Mg and Hf co-doped wurtzite GaN (8.33% and 8.33% of cation sites, respectively), zero stress, one Ga₄₀Mg₄Hf₄N₄₈ special quasirandom structure (SQS) by r²SCAN+rVV10 (remark: not checked against measurements) → lattice constant a 3.229 Å, lattice constant c 5.189 Å
polar orthorhombic (Pca21) ZrO2, (111) film at +1% biaxial strain by DFT (LDA) (remark: not checked against measurements) → lattice constant a 5.237 Å, lattice constant b 5.035 Å, lattice constant c 5.046 Å
B-doped rocksalt Al₀.₇₅Sc₀.₂₅N with 4.17% of the cation sites substituted, zero stress, one Al₃₄Sc₁₂B₂N₄₈ special quasirandom structure (SQS) by DFT-r2SCAN (remark: not checked against measurements) → lattice constant a 4.182 Å
rocksalt YSe by DFT-PBEsol (remark: the lattice has imaginary phonons at 295 K in one or more functionals) → lattice constant a 5.690 Å [observed: a = 5.75 Å (diffraction)]
wurtzite AlN with Be on 16.7% of the cation sites and Sn on 16.7% of the cation sites, stress-free, one quasi-random Al32Be8Sn8N48 cell by DFT-HSE06 (remark: not checked against measurements) → lattice constant a 3.127 Å, lattice constant c 5.014 Å
Ca and Ta co-doped wurtzite GaN (4.17% and 2.08% of cation sites, respectively), zero stress, one Ga₄₅Ca₂TaN₄₈ special quasirandom structure (SQS) by DFT-r2SCAN (remark: not checked against measurements) → lattice constant a 3.215 Å, lattice constant c 5.214 Å
La,F-codoped polar orthorhombic HfO₂ (Pca2₁) with La on 6.25% of cation sites and F on 3.12% of anion sites, zero stress, one Hf₃₀La₂O₆₂F₂ special quasirandom structure (SQS) by DFT-PBEsol (remark: not checked against measurements) → lattice constant a 5.266 Å, lattice constant b 5.062 Å, lattice constant c 5.090 Å
wurtzite AlN with Mg on 25% of the cation sites and V on 12.5% of the cation sites, stress-free, one quasi-random Al30Mg12V6N48 cell by r²SCAN+rVV10 (remark: not checked against measurements) → lattice constant a 3.179 Å, lattice constant c 5.022 Å
superlattice of alternating (001) layers of perovskite SrTiO₃ and SrZrO₃, 1 and 1 cation planes in turn, stress-free, space group Pc, pseudocubic axes a ≤ b by r²SCAN+rVV10 (remark: not checked against measurements) → lattice constant a 4.001 Å, lattice constant b 4.001 Å, lattice constant c 4.015 Å, volume per formula unit 64.28 Å³, mean bond angle at the anions that join octahedra 163.2 degrees, largest deviation of a cell angle from 90° 0.1 degrees
wurtzite Al₀.₆₇Sc₀.₃₃N alloyed with Lu at 8.33% of the cation sites, zero stress, one Al₂₈Sc₁₆Lu₄N₄₈ special quasirandom structure (SQS) by DFT-PBEsol (remark: not checked against measurements) → lattice constant a 3.326 Å, lattice constant c 4.973 Å
anatase polymorph of TiO₂ doped substitutionally with 1 N (for O) and interstitially with 1 H per 16 formula units, zero-stress geometry in Pm, lowest-energy atomic arrangement found, directions of the perfect anatase cell, taking a ≤ b by DFT-PBEsol (remark: not checked against measurements) → lattice constant a 3.768 Å, lattice constant b 3.778 Å, lattice constant c 9.565 Å, volume per formula unit 34.04 Å³, largest deviation of a cell angle from 90° 0.3 degrees
damiaoite (PtIn₂) by DFT-PBEsol → lattice constant a 6.3726 Å [observed: a = 6.35 Å (C1 (fluorite or antifluorite type))]